When Cu3Au-type MgPt3 is calculated with r²SCAN, the shear modulus G is 86 GPa and the elastic modulus (E) is 226 GPa.
When lithium metaaluminate (LiAlO2) in I-42d is calculated with r²SCAN, the compression modulus is 103 GPa.
We ran r²SCAN on YN in P63/mmc and found that its V/N is 17.1 Å3/atom. Experiment gives YN (Fm-3m) a volume of 14.65 Å³/atom (diffraction).
We ran r²SCAN on the (115) surface of Ni10Pd5In5N3 in P4/mmm (no spin) and found that its surface formation energy is 1.35 J m⁻².
When Hf2Te in C2/m is calculated with r²SCAN, the density is 9.68 g cm⁻³, the formation energy with respect to competing phases is 26 meV per atom, the cohesive energy per atom is 5.55 eV per atom and the DOS at the Fermi level is 0.46 per eV per atom.
When Mg8Hg3MoTe12 in P1 is calculated with r²SCAN+rVV10, the V/N is 33.6 Å3/atom.
When In4TeSe5 in P1 is calculated with r²SCAN, the ΔHf is -0.61 eV per atom.
We ran r²SCAN+rVV10 on Bi15Te22 in Cm (no spin) and found that its theoretical electronic band gap is 0.00 eV.
When the (100) surface of KHf2S4 in Pnma is calculated with r²SCAN, the work function φ is 2.68 eV.
We ran r²SCAN on AgMg4GaS6 in P3 and found that its shear modulus G is 20 GPa and its elastic modulus (E) is 55 GPa.
When zinc tantalate (ZnTa2O6) in P-31m is calculated with r²SCAN, the V/N is 11.6 Å3/atom. In experiments on ZnTa2O6 (Pbcn), the volume is 11.32 Å³/atom (diffraction).
We ran HSE on ScAl2AsTe3 in P3m1 and found that its theoretical minimum direct band gap is 1.00 eV and its theoretical Eg^SOC is 0.56 eV.
We ran r²SCAN on Pt3Ga3Ge4 in Im-3m and found that its shear modulus G is 50 GPa and its elastic modulus (E) is 133 GPa.
When the (0001) surface plane of Mg2Nb2C in P-3m1 is calculated with r²SCAN, the work function φ is 4.07 eV.
When the (001) surface plane of Ta5PtZn2 in P-4m2 is calculated with r²SCAN, the surface formation energy is 2.31 J m⁻².
We ran HSE on beryllium phosphorus nitride (BeP2N4) in R-3 and found that its theoretical minimum direct band gap is 5.88 eV.
When La9Pt26B10 in I4mm is calculated with r²SCAN, the shear modulus G is 59 GPa and the elastic modulus (E) is 159 GPa.
We ran r²SCAN on CuZnSi3N5 in P21 and found that its net magnetization is 0.00 μB per atom.
We ran r²SCAN+D4 on Al2SiS2 in R-3m and found that its compression modulus is 35 GPa.
When Ge on As's site in Al3AsS3 in Cmc21 is calculated with r²SCAN+rVV10, against HSE06's band edges, the depth of the impurity acceptor level above the top of the valence band is 1.01 eV and the depth of the deepest CTL from the closest band edge is 1.01 eV.
We ran r²SCAN+rVV10 on Mg2ZrIn4 in I4/mmm and found that its compression modulus is 64 GPa.
When AsS3 in P321 is calculated with r²SCAN+rVV10, the mh* along the lightest direction is 0.58 m0, the largest principal effective mass of holes is 2.00 m0, the energy separation between the VBM and the opposite-spin valence band edge is 0.00 eV and the splitting between the top two valence bands at the VBM is 1.10 eV.
We ran r²SCAN on Ag3TaTe4 in I-42m and found that its net magnetization is 0.00 μB per atom.
When Zn3BeO4 in I-42m is calculated with HSE, the theoretical electronic band gap is 3.38 eV.
When Y3Ga5O12 in Ia-3d is calculated with r²SCAN, the compression modulus is 176 GPa. When Y3Ga5O12 (Ia-3d) is measured, the bulk modulus is 175 GPa (garnet, single crystal, from measured elastic constants, Brillouin scattering).
We ran r²SCAN on SrCa3Zr16C12N8 in R-3m and found that its V/N is 13.3 Å3/atom.
We ran r²SCAN on La2GaAl3 in P-6m2 and found that its ΔHf is -0.60 eV per atom.
When Ga2SbAs in I-42d is calculated with r²SCAN+rVV10, the V/N is 25.4 Å3/atom.
When strontium monoxide (SrO) in P63/mmc is calculated with r²SCAN, the self-trapping energy of the hole polaron is 0.27 eV and the energy of the self-trapped hole level above the valence band maximum is 1.10 eV.
We ran r²SCAN on Ti2FeHg2 in I4/mmm and found that its density is 10.61 g cm⁻³, its formation energy with respect to competing phases is 61 meV per atom, its cohesive energy per atom is 3.07 eV per atom and its DOS at the Fermi level is 0.66 per eV per atom.
When Zn5In4Ga4S17 in I-4 is calculated with r²SCAN+rVV10, the net magnetization is 0.00 μB per atom.
When K12SiTe3F10 in Cmmm is calculated with DD-RSH-CAM, the theoretical band gap energy Eg from DD-RSH-CAM is 4.92 eV.